First-principles data

## CdO in P6$_3$/mmc
HSE results
calculated least direct gap: 1.37 eV
calculated band gap with spin-orbit coupling: 1.10 eV
density: 6.95 g/cm³
energy above competing phases: 8 meV/atom
measured: CdO (Fm-3m): smallest direct gap 2.28 eV (100 K, thermoreflectance), band gap 0.8 eV, density 8.15 g/cm³ (293 K, crystalline)

## Mg$_3$NF$_3$ in Pm-3m
G₀W₀@r²SCAN results
calculated least direct gap by G0W0 with spin-orbit coupling: 7.05 eV
calculated excess of the least direct gap over the band gap by G0W0 with spin-orbit coupling: 0.00 eV

## Zr$_4$Pt$_2$N in Fd-3m, element: Pt
PBEsol, harmonic results
root-mean-square displacement of Pt along one axis at 298 K by PBEsol: 0.096 Å

## In$_2$Te$_5$ in C2/c
derived from a calculation of effective masses (r²SCAN on HSE06+D3's structure, without spin-orbit coupling) results
ratio of the heaviest to the lightest electron mass within the layers in r2SCAN: 1
electron mass in the lightest direction within the layers in r2SCAN: 0.52 mₑ